Computed values

| Crystal | Space group | experimental value | Functional | Atomic volume [A^3/atom] |
|---|---|---|---|---|
| beta-Na2S2 | #194 | Na2S2 (R-3m): volume 26.23 Å³/atom (diffraction) | optB86b-vdW | 21.9 |